- PrYO2Te [#129]: DFT-r2SCAN cell volume per atom 20.6 Å3/atom
- TlAlO2 [#122]: DFT-r2SCAN cell volume per atom 15.2 Å3/atom [expt.: TlAlO2 (R-3m): volume 14.90 Å³/atom (diffraction)]
- BaBr2F [#12]: r2SCAN+rVV10 cell volume per atom 27.5 Å3/atom
- Sb2O2(CO3) [#7]: DFT-r2SCAN cell volume per atom 13.7 Å3/atom